First-principles data

SnHgCu2S4 (I-42m) by DFT (r2SCAN) → density 5.59 g/cm³, energy above competing phases 6 meV/atom, cohesive energy 3.30 eV/atom, states at Fermi level 0.00 per eV per atom [lab value: density 5.56 g/cm³ (tetragonal)]
NaF (Fm-3m), temperature: 300 by Boltzmann equation in PET-MAD, on a structure that the potential relaxed and DFT didn't → share of the lattice thermal conductivity that is tunnelling between modes at 300 K by the Boltzmann equation in a learned potential 1.00 %, share of the heat-carrying phonons' scattering that is by four-phonon collisions at 300 K by the Boltzmann equation in a learned potential 32.0 %, free path beyond which half of the heat is carried at 300 K by the Boltzmann equation in a learned potential 15.0 nm, lattice thermal conductivity along a at 300 K by the Boltzmann equation in a learned potential 19.73 W/(m K), lattice thermal conductivity along b at 300 K by the Boltzmann equation in a learned potential 19.73 W/(m K), lattice thermal conductivity along c at 300 K by the Boltzmann equation in a learned potential 19.73 W/(m K) [lab value: thermal conductivity 240 W/(cm K) (single crystal, low-temperature peak maximum of an exceptionally pure crystal), thermal conductivity 10.5 W/(m K) (273 K, sample pressed at 8000 atm)]
InNaP2Se6 (Fdd2) by DFT (r2SCAN) → density 3.87 g/cm³, energy above competing phases -8 meV/atom, cohesive energy 3.06 eV/atom
Zn4Se3S (P-43m) by DFT (r2SCAN) → density 5.02 g/cm³, energy above competing phases 7 meV/atom, cohesive energy 2.93 eV/atom
Ca3TeO6 (calcium orthotellurate) (R-3) by hybrid DFT (HSE06) → theoretical least direct gap 5.26 eV
Fe6Ge2Si (P-62m) by r²SCAN, with independent particles → film's extinction coefficient k at 193 nm 2.09, film's refractive index n at 193 nm 1.86
CdMg5O6 (P-3m1), temperature: 900, bands: hse06, carriers: electrons, doping: 19 by AMSET without the carriers' screening of phonons (r²SCAN's bands fitted to HSE06's, with spin-orbit coupling) → Seebeck coefficient with 10¹⁹ electrons per cm³ at 900 K by AMSET -335 μV/K, peak power factor with electrons at 900 K by AMSET 1.2 μW/(cm K²), peak power factor with electrons at 900 K by AMSET along the best axis 1.8 μW/(cm K²), ratio of the best axis's peak power factor with electrons at 900 K by AMSET to the worst axis's at that doping 248.7, peak figure of merit with electrons at 900 K for an assumed lattice 0.10
HIO3 (iodic acid) (P212121) by hybrid DFT (HSE06) → theoretical band gap 4.53 eV
Sc2PtGe (P21/m), (11-2) surface by DFT (r2SCAN) → surface energy 1.24 J/m2
perovskite VYO3 (Pnma), bands: r2scan, kelvin: 600 by r²SCAN+DMFT on the frontier bands at 600 K, paramagnetic → paramagnet's gap by DMFT on the frontier bands 1.7 eV, paramagnet's lasting local moment along one axis by DMFT on the frontier bands 2 μB [lab value: VYO3 (orthorhombic perovskite, G-type spin and C-type orbital order, Pnma): band gap 1.5 eV (single crystal, 10 K, reflectivity with Kramers-Kronig analysis)]
Cu4Zr3Ge2 (P-62m) by DFT (r2SCAN) → formation energy -0.53 eV/atom
inverse trirutile WCr2O6 (P42/mnm) by derived from Berry phases for the Born charges (r²SCAN+U) → largest principal Born charge of W 9.11 e
lithiowodginite (Ta3LiO8) by DFT (r2SCAN) → shear modulus 69 GPa, Young's modulus 174 GPa
Co2FeB (Pnma) by DFT (r2SCAN) → volume 9.5 Å³/atom
CdBaSe2(1 0 1) (Pnma) by r²SCAN+rVV10 → surface energy 0.59 J/m2
ZrHfSeS5 (Pm) by r²SCAN+D4 → density 4.91 g/cm³, energy above competing phases 13 meV/atom
Cs7O2I3 (Cmmm) by G0W0 with spin-orbit coupling → theoretical band gap 2.56 eV
Ga2Mg2Te5 (P-3m1) by r²SCANh → theoretical band gap 0.88 eV
SnPb4Tl4 (I4/mmm) by r²SCAN+rVV10, from the Fermi surface → mean plasma frequency 5.83 eV
ZnCu2GeTe2S2 (C2) by an independent-particle absorption spectrum (r²SCAN+rVV10, shifted to HSE06's gap) → theoretical height of the onset of absorption above the band gap 0.04 eV, birefringence at 589 nm 0.771, refractive index at 589 nm 3.35
LaCuTeS (P21/c) by Boltzmann equation in r²SCAN → share of the lattice thermal conductivity that is tunnelling between modes at 300 K by the Boltzmann equation in r2SCAN 8.01 %, ratio of the best direction's lattice thermal conductivity to the worst's at 300 K by the Boltzmann equation in r2SCAN 1.61, lattice thermal conductivity in r2SCAN at 300 K in the worst direction 1.39 W/(m K), mean width of the phonons, as a share of their frequency, at 300 K by the Boltzmann equation in r2SCAN 2.31 %, mean lattice thermal conductivity at 300 K by the Boltzmann equation in r2SCAN 1.76 W/(m K)
Mg2B2O5 (P-1) by hybrid DFT (HSE06) → magnetic moment 0.00 μB/atom
chalcopyrite CdGeP2 (I-42d) by DFT (r2SCAN) → formation energy -0.17 eV/atom [lab value: formation enthalpy -97.2 kJ/mol, or -0.252 eV/atom]
SnBaS2 (P21/c) by hybrid DFT (HSE06) → least vertical distance from the electrons' band to the next, near its edge, in HSE06, up to 5 eV 0.38 eV
Sn3Zr5N (P63/mcm) by DFT (r2SCAN) → formation energy -0.95 eV/atom
Si2BAs (I-42d) by r²SCAN+rVV10 → magnetic moment 0.00 μB/atom
PrBa2SbO6 (R-3) by DFT (r2SCAN) → density 6.57 g/cm³, energy above competing phases -80 meV/atom [lab value: PrBa2SbO6 (Fm-3m): density 6.676 g/cm³]
Bi16O25 (I-42m) by Meep, on r²SCAN with the gap of HSE06 → wire-grid extinction ratio at 365 nm 3.8 dB, wire-grid transmittance at 365 nm 89 %
FeSbSe (P21/c) by rev-vdW-DF2 → magnetic moment 0.00 μB/atom
Zn3CoFe8O16 (P-4m2) by r²SCAN+U → density 5.27 g/cm³, energy above competing phases 3 meV/atom
Ni2CuSi4 (R-3m) by isotropic Eliashberg theory in r²SCAN → superconducting temperature by isotropic Eliashberg theory 0.0 K
ZnY2BaO5 (Pnma) by hybrid DFT (HSE06) → theoretical band gap 4.75 eV